Simulation summary

DFT (LDA) gives tetragonal Nb$_2$CrN$_3$ [I4/mmm] (remark: not the ground state) a DOS within ~0.2 eV of E$_F$ of 0.542 states/eV per atom, a DOS spin polarization near E$_F$ of 13.98 % and a largest single-site spin moment (m$_{max}$) of 2.329 Bohr magnetons.
DFT-HSE06 gives a sheet of ordered TiS$_{1.5}$Se$_{0.5}$ a calculated E$_g$^dir of 0.550 eV.
DFT (LDA) gives tetragonal Pb$_2$SrBaO$_6$ [P4mm] a mean atomic volume of 15.5 Å³/atom.
As measured, unstrained AlOCl (Pmmn) has a volume of 16.71 Å³/atom (diffraction). PBE+D3(BJ) gives orthorhombic AlOCl [Pmmn] (uniaxially strained by +1% along [100]) a mean atomic volume of 15.0 Å³/atom.
PBE+D3(BJ) predicts that hexagonal CuF [P6$_3$mc] (remark: doubtful: the gap is so narrow that the bands may be crossed or inverted) has a calculated band gap of 0.09 eV.
Stillinger-Weber (force field) predicts that trigonal ZnS [P3m1] (uniaxially strained by +1.6% along [1$\bar{1}$00]) has a strain energy per atom of 0.921 meV atom⁻¹ and a uniaxial tensile stress (negative in compression) of 0.940 GPa.
DFT-PBE predicts that rhombohedral Ni$_2$PtCo$_2$ [R$\bar{3}$m] (+1.6% (0001) biaxial strain, out-of-plane dimension fixed) has a DOS within ~0.2 eV of E$_F$ of 1.261 states/eV per atom, a DOS spin polarization near E$_F$ of -74.01 % and a largest single-site spin moment (m$_{max}$) of 1.853 Bohr magnetons.
DFT-PBEsol predicts that trigonal Zr$_2$TaCGe$_2$ [P3m1] has a mass per unit volume of 7.636 g/cm³, an average nearest-neighbor distance of 2.357 Å, a unit cell dimension a of 3.209 Å, a length of lattice vector c of 12.70 Å and an average first-shell bond length around the Zr site of 2.080 Å.
MACE-MPA-0 (machine-learned potential) gives rhombohedral GaInMg$_3$O$_6$ [R3m] (uniaxially strained by -4.5% along [0001]) a mean atomic volume of 12.0 Å³/atom.
PBE+D3 gives NaCl-type NaI (uniaxially strained by -1.5% along [111]) an electron band mass of 0.28 m₀.
DFT-r2SCAN gives cubic MnTlF$_3$ [Pm$\bar{3}$m] (uniaxially strained by +0.75% along [001]) (remark: doubtful) a directional harmonic mean hole mass ⟨1/m$_h$*⟩⁻¹ of 3.707 m₀.
DFT-PBEsol gives monoclinic NiPd$_2$PtSi$_4$ [Pm] a mean atomic volume of 14.0 Å³/atom.
MACE-MPA-0 (machine-learned potential) predicts that a sheet of WNbS$_4$ has an average in-plane Young's modulus of the sheet of 104.9 N/m.
DFT-PBE gives IrCuAl2 [P4/mmm] a Debye temperature from elastic constants of 387.7 K.
DFT-r2SCAN predicts that rhombohedral ordered Zr$_{0.75}$Ti$_{0.25}$Zn$_2$ [R3m] (ε = +2.25% along [0001], all other strain components zero) has a DOS within ~0.4 eV of E$_F$ of 0.976 states/eV per atom, a strain energy per atom of 4.378 meV atom⁻¹ and a uniaxial tensile stress (negative in compression) of 4.098 GPa.
When ZnSrO2 (Pnma) is measured, the volume is 13.90 Å³/atom (diffraction). MACE-MPA-0 (machine-learned potential) gives tetragonal ZnSrO$_2$ [P4/mmm] a mean atomic volume of 14.2 Å³/atom.
HSE06@PBE gives hexagonal ordered Ge$_{1.5}$Si$_{1.5}$N$_4$ [P$\bar{6}$] ((0001)-plane biaxial strain: +1%) a calculated band gap of 4.26 eV.
As measured, NbInSr2O6 (P21/c) has a volume of 13.35 Å³/atom (diffraction). DFT-PBEsol predicts that tetragonal NbInSr$_2$O$_6$ [P4/mmm] has a mean atomic volume of 13.6 Å³/atom.
rVV10 gives trigonal HgInB$_2$C$_2$ [P$\bar{3}$m1] a lowest optical-branch frequency at the BZ center (negative for an imaginary mode) of -88.78 cm^-1.
PET-OMat-S (machine-learned potential) predicts that tetragonal NiMn$_2$Fe$_2$ [I4mm] (remark: not the ground state) has a bulk modulus K of 125 GPa.
PBE+D3(BJ) gives monoclinic CdSnO$_2$ [Cm] a directional harmonic mean hole mass ⟨1/m$_h$*⟩⁻¹ of 0.304 m₀.
As measured, unstrained InSbSe3 (α, orthorhombic) has a density of 6.16 g/cm³. r2SCAN+D3(BJ) predicts that rhombohedral InSbSe$_3$ [R3m] ((0001)-plane biaxial strain: +1.5%) has a unit cell dimension a of 4.061 Å, a length of lattice vector c of 27.97 Å, a mass per unit volume of 5.905 g/cm³, an average nearest-neighbor distance of 2.770 Å, a distance from indium to the closest atom in its first coordination shell of 2.680 Å and a longest In bond length in the first coordination shell of 2.930 Å.
DFT-r2SCAN gives orthorhombic MgTaScAs [Pmmn] a mass per unit volume of 6.526 g/cm³, an average nearest-neighbor distance of 2.631 Å, a unit cell dimension a of 3.398 Å, a cell parameter along the b axis of 5.417 Å, a length of lattice vector c of 8.989 Å and a mean Mg-site bond distance (CN = 6) of 3.003 Å.
DFT-PBE predicts that tetragonal PbSnLi$_2$I$_6$ [P4/m] has an E$_{form}$ of -0.73 eV/atom.
DFT-PBEsol predicts that cubic perovskite HfSnO$_3$ (at 3 GPa) has a directional harmonic mean hole mass ⟨1/m$_h$*⟩⁻¹ of 0.362 m₀.
PW91 predicts that omega-Nb [P6/mmm] has a DOS within ~0.2 eV of E$_F$ of 0.998 states/eV per atom, an average v$_F$ of 4.473 10⁵ m/s, an elastic constant C$_{11}$ of 252.6 GPa, an elastic constant C$_{12}$ of 137.2 GPa, an elastic constant C$_{13}$ of 91.94 GPa and an elastic constant C$_{33}$ of 356.4 GPa.
DFT-PBEsol predicts that hcp Re (remark: without LO-TO splitting) has a maximum zone-center phonon frequency (no LO-TO splitting) of 118 cm^-1.
PET-OMat-S (machine-learned potential) predicts that monoclinic NiPtGeSi [P2$_1$] has an E$_{form}$ of -0.32 eV/atom.
DFT (LDA) gives Janus SnSSe [P3m1] a mean atomic volume of 23.1 Å³/atom.
DFT-PBE gives rutile GeO$_2$ [P4$_2$/mnm] ((001)-plane biaxial strain: +3%) an ε$_{zz}$ (z normal to the (001) plane) of -1.600 %.
DFT-PBEsol predicts that delafossite CuScO$_2$ [R$\bar{3}$m] (at 1.5 GPa) has a static k value of 13.2.
DFT-PBE predicts that trigonal Nb$_2$TaSi$_3$C$_6$ [P3m1] has a calculated band gap of 0.00 eV.